When orthorhombic magnesium germanium nitride (-1.5% biaxial strain in the (001) plane) is calculated with DFT-PBEsol, the calculated bandgap is 2.92 eV. Experimentally, MgGeN2 (Pna21) has a band gap of 4.28 eV (film, optical transmittance).
We ran DFT-PBE on AgNbO3 [Cmcm] (+1% uniaxial strain along [001]) and found that its calculated bandgap is 0.95 eV. When AgNbO3 (Pbcm) is measured, the optical gap is 2.8 eV (roughly, at an unstated temperature, by optical absorption, on a polycrystal).
When InPS4 [I-4, #82] (-3% uniaxial strain along [001]) is calculated with PBE0@PBE, the calculated bandgap is 4.07 eV. When unstrained InPS4 (I-4) is measured, the band gap is 3.44 eV.
When yttrium platinum antimonide [F-43m, #216] (-1% biaxial strain in the (001) plane) is calculated with DFT-HSE06, the calculated bandgap is 0.89 eV. In experiments on unstrained YPtSb (F-43m), the band gap is 0.16 eV (high-temperature resistivity).
We ran DFT-PBE on SiC3 [R3m, #160] (+0.75% biaxial strain in the (0001) plane) and found that its calculated bandgap is 1.53 eV.
We ran PBE0 on SnTiPb2O6 [Fm-3m, #225] and found that its calculated bandgap is 4.88 eV.
We ran SCAN on ordered Ge0.5Sn0.5S0.75Se0.25 [Pm, #6] (at 6 GPa) and found that its calculated bandgap is 0.00 eV.
When Pt3Co3Hf2B2 [P4mm, #99] is calculated with DFT-PBE, the calculated bandgap is 0.00 eV.
When ordered TiSi0.5Ge0.5N2O [P1, #1] (+1% biaxial strain in the (001) plane) is calculated with GW (G0W0 from PBE), the calculated bandgap is 4.26 eV.
When BaSrTi2O6 [I4mm] (+4.5% uniaxial strain along [100]) is calculated with DFT-PBEsol, the calculated bandgap is 1.65 eV. Experiment gives Ba0.5Sr0.5TiO3 (alloy, Pm-3m) an optical gap of 3.96 eV (film).
We ran DFT-PBEsol on H2HgSnO4 [Pmc21] and found that its calculated bandgap is 0.17 eV.
When AlBNSb [P3m1, #156] is calculated with DFT-r2SCAN, the calculated bandgap is 0.00 eV.
We ran GW (G0W0 from PBE) on SnHf3O8 [P4/mmm, #123] and found that its calculated bandgap is 2.71 eV.
When Sr2HfPbO6 [Fm-3m] is calculated with DFT-HSE06, the calculated bandgap is 4.28 eV.
When TiC3O8 [C2/m, #12] is calculated with DFT-HSE06 (remark: doubtful: the step to a band edge, which was taken from another method's bands, may not hold here), the calculated bandgap is 0.69 eV.
We ran DFT-r2SCAN on SbNbTe4 [Imma, #74] and found that its calculated bandgap is 0.00 eV.